Calculations on rhombohedral UO2F2 (R-3m) with r2SCAN + SOC yield a spin-splitting energy ΔE (VB) of 0.00 meV, a k-linear spin-splitting coefficient of the valence band of 0.00 eV Å, a spin-splitting energy ΔE (CB) of 0.00 meV and a k-linear conduction-band spin-splitting coefficient of 0.00 eV Å. With HSE06, we obtain for orthorhombic Ba4SbAsO (Cmcm) a calculated smallest direct band-gap energy Eg,dir of 1.20 eV, a calculated electronic band gap Eg with SOC included of 1.05 eV and a calculated minimum direct band gap with spin-orbit coupling of 1.05 eV. Calculations on tetragonal YbFe4Al8 (I4/mmm) with r2SCAN yield an average QTAIM charge of Yb of 1.31 e, an average QTAIM charge of Fe of -1.92 e and an average QTAIM charge of Al of 0.79 e. Calculations on monoclinic MgPdPt3 (P21/m) with r2SCAN yield a Fermi-level DOS including spin-orbit effects of 0.76 per eV per atom. With r2SCAN, we obtain for rhombohedral Ag2ZrTeO6 (R-3) an electron effective mass in the ab plane of 0.36 m₀ and an electron effective mass along c of 0.38 m₀. As measured, Na4SnTe4 (P212121) has a volume of 32.46 Å³/atom (diffraction). Calculations on Na4SnTe4 (P212121) with r2SCAN+rVV10 yield a cell volume per atom of 31.6 Å³ per atom. With r2SCAN, we obtain for GdCuAl2 (Cmmm) a Gd 5d PDOS at EF (states/eV/Gd atom) of 0.80, a Gd 4f PDOS at EF (states/eV/Gd atom) of 0.022, a Cu 3d PDOS at EF (states/eV/Cu atom) of 0.12 and an Al 3p PDOS at EF (states/eV/Al atom) of 0.33. Calculations on orthorhombic YHfAg6 (Pmm2) with r2SCAN yield an Im ε_inter at ħω = 0.5 eV of 79, an Im ε_inter at ħω = 0.75 eV of 47, an Im ε_inter at ħω = 1 eV of 29, an Im ε_inter at ħω = 1.25 eV of 19, an Im ε_inter at ħω = 1.5 eV of 15 and an Im ε_inter at ħω = 2 eV of 15. Calculations on Ca2GdMoO6 (P21/c) with r2SCAN+U yield an average Bader volume of Ca of 11.9 Å³, an average Bader volume of Gd of 14.2 Å³, an average Bader volume of Mo of 9.3 Å³ and an average Bader volume of O of 14.0 Å³. Experiment gives C4H10N2O10Zn (C2/c) a volume of 8.90 Å³/atom (293 K, diffraction). Calculations on monoclinic C4H10N2O10Zn (C2/c) with r2SCAN+rVV10 yield a cell volume per atom of 8.7 Å³ per atom. With r2SCAN, we obtain for Ta2NbGe6 (C222) a Ta 5d PDOS at EF (states/eV/Ta atom) of 0.79, a Nb 4d PDOS at EF (states/eV/Nb atom) of 0.92, a Ge 4s PDOS at EF (states/eV/Ge atom) of 0.037 and a Ge 4p PDOS at EF (states/eV/Ge atom) of 0.16. Calculations on FeRh2Pt (I-4m2) with r2SCAN yield a heat of formation of -0.17 eV per atom. With r2SCAN+rVV10, we obtain for monoclinic Y6BiSb3Se2 (C2/m) a calculated electronic band gap Eg with SOC included of 0.00 eV. Calculations on tetragonal MgHf4Ir5 (P4/mmm) with r2SCAN yield a heat of formation of -0.92 eV per atom. Calculations on trigonal RaMg2Sb2 (P-3m1) with r2SCAN+rVV10 yield a conduction-band effective mass of 0.35 m₀. With r2SCAN+U, we obtain for tetragonal Mn3O4 (I41/a) a density of states effective mass for electrons of 5.0 m₀, an effective density of states for electrons at T = 300 K of 2.8e+20 cm^-3, a spacing of the two lowest conduction bands in the spin channel of the CBM of 0.02 eV, an effective hole mass of 11 m₀, an effective hole mass for density of states calculations of 12 m₀ and an effective DOS Nv (T = 300 K) of 1.1e+21 cm^-3. With r2SCAN, we obtain for monoclinic Sc2FeSnSi (C2/m) a volume scaling exponent of the magnetic moment of 1.53 and a modulus of hydrostatic compression of 92.9 GPa. Calculations on rhombohedral Ca3Ni8Cu (R-3m) with r2SCAN yield a Ca 3d PDOS at EF (states/eV/Ca atom) of 0.15, a Ni 3d PDOS at EF (states/eV/Ni atom) of 0.76 and a Cu 3d PDOS at EF (states/eV/Cu atom) of 0.11. With r2SCAN, we obtain for orthorhombic TlP4N7 (Pmn21) an electron effective mass along a of 0.93 m₀, an effective electron mass in the b direction of 1.0 m₀ and an electron effective mass along c of 1.2 m₀. Calculations on orthorhombic RhPt3 (Cmmm) with r2SCAN yield an average QTAIM charge of Rh of 0.24 e and an average QTAIM charge of Pt of -0.08 e. Calculations on orthorhombic Ti4FeRu (Amm2) with r2SCAN (remark: metallic, and in good metals electrons carry most of the heat) yield a bulk-to-shear modulus ratio of 1.80, a longitudinal sound velocity of 6.22 km/s, a vt of 3.51 km/s, an average elastic wave velocity vm of 3.90 km/s, a Debye temperature of 473 K and a κ_min of 1.2 W/m·K. Calculations on rhombohedral Cs4La3AcTe8 (R-3m) with r2SCAN+rVV10 yield a lanthanum electric field gradient (Vzz) of 2.15 ×10²¹ V/m², an asymmetry parameter η of the La EFG tensor of 0.29, a size of the La NMR quadrupolar coupling CQ of 10.7 MHz, a highest La NQR frequency of 2.28 MHz, an actinium electric field gradient (Vzz) of 6.08 ×10²¹ V/m² and an asymmetry parameter η of the Ac EFG tensor of 0.00. With r2SCAN, we obtain for tetragonal Ni9AlAs2 (P4/mmm) a DOS at EF of 0.46 per eV per atom. Calculations on orthorhombic NaAgPbBr4 (Imma) with r2SCAN+rVV10 yield a cell volume per atom of 31.2 Å³ per atom.